Simulation summary

Q: What does r²SCAN give for Ni2B [I4/mcm] (+2.4% uniaxial strain along [001], other dimensions held) (remark: without LO-TO splitting)?
A: The top zone-centre optical mode is 480 cm⁻¹.

Task: estimate the PET-OMat-S (machine-learned potential) result for TiTaW2 [F-43m] (remark: without LO-TO splitting).
Answer: top zone-centre optical mode 247 cm⁻¹

Q: What does PBEsol give for PdNiGe [P4/nmm] (-1.5% biaxial strain in the (110) plane) (remark: without LO-TO splitting)?
A: The top zone-centre optical mode is 318 cm⁻¹.

Experiment gives CuGaO2 (R-3m) a highest zone-centre phonon of 729 cm⁻¹ (rhombohedral delafossite, Raman spectroscopy).
Task: estimate the PET-OMat-S+D3(BJ) (machine-learned potential) result for delafossite copper gallium oxide (remark: without LO-TO splitting).
Answer: top zone-centre optical mode 695 cm⁻¹

Task: estimate the PBEsol result for shandite-type In$_{2}$Ni$_{3}$Se$_{2}$ (under 4 GPa pressure) (remark: without LO-TO splitting).
Answer: top zone-centre optical mode 352 cm⁻¹

Q: What does PBEsol+D3(BJ)-ATM+SOC give for MgBaOPo [P6$_{3}$mc, hexagonal] (under biaxial strain of +3% in the (0001) plane) (remark: without LO-TO splitting)?
A: The top zone-centre optical mode is 621 cm⁻¹.

Q: What does PBEsol give for SrLi$_{2}$Na$_{2}$P$_{2}$ [R-3m, rhombohedral] (remark: without LO-TO splitting)?
A: The top zone-centre optical mode is 385 cm⁻¹.

Q: What does HSE06 give for Sn$_{2}$ScLiO$_{6}$ [R3, rhombohedral] (under uniaxial strain of +1.2% in the [0001] direction) (remark: without LO-TO splitting)?
A: The top zone-centre optical mode is 712 cm⁻¹.